DFT results

| formula | space group | system | theory | remark | result | lab value |
|---|---|---|---|---|---|---|
| wurtzite BeO | P63mc | - | r2SCAN meta-GGA | - | volume per atom 6.8 Å^3/atom | volume = 6.90 Å³/atom (diffraction) |
| As2FeMn5Se2 | P4mm, tetragonal | - | r2SCAN meta-GGA | the magnetic order is undecided | net spin moment 0.13 μB/atom | - |
| O6Ru2Sr | P-31m, trigonal | - | HSE06, on the structure from r2SCAN | - | high-frequency dielectric constant 6.36 | - |
| Ge4MgSn3Te8 | R3m, rhombohedral | - | r2SCAN+rVV10 | - | net spin moment 0.00 μB/atom | - |
| LaLiMg2 | F-43m, cubic | - | r2SCAN meta-GGA | - | mass per unit volume 3.13 g cm⁻³; atomization energy per atom 2.33 eV/atom; density of states at the Fermi energy 0.325 per eV per atom | - |
| N3NdW | Pna2_1, orthorhombic | gap: own, wavelength: 1550, thickness: 500 | r2SCAN with independent particles and r2SCANh's gap, at long wavelengths | - | zero-frequency IPA refractive index n(0) 3.25; static birefringence Δn (IPA) 0.265 | - |
| NbSe3Tl | P2_1/c, monoclinic | - | HSE06 hybrid DFT | - | computed smallest direct band-gap energy Eg,dir 0.67 eV | - |
| Heusler Ni2ScSn | Fm-3m, cubic | - | r2SCAN meta-GGA | - | formation enthalpy -0.53 eV/atom | - |